| compound | symmetry | system | theory | result | measured |
|---|---|---|---|---|---|
| ordered Ba0.75Sr0.25S | Cmmm | - | r²SCAN+rVV10 | Bader volume averaged over Ba sites 27.3 Å³; Bader volume averaged over Sr sites 20.1 Å³; Bader volume averaged over S sites 37.1 Å³ | - |
| 1T-PdS2 | P-3m1 | - | hybrid DFT (HSE06) | theoretical VBM–CBM gap 0.0 eV | PdS2 (Pbca): band gap = 0.7 eV |
| Mg2PtIrO8 | Cmmm | 193Ir Mössbauer spectrum | DFT (r2SCAN) | isomeric shift of iridium referred to Ir metal 1.34 mm/s | - |
| La2Ni4P3 | I-4m2 | - | DFT (r2SCAN) | Bader partial charge averaged over La sites 1.54 e; Bader partial charge averaged over Ni sites -0.09 e; Bader partial charge averaged over P sites -0.90 e | - |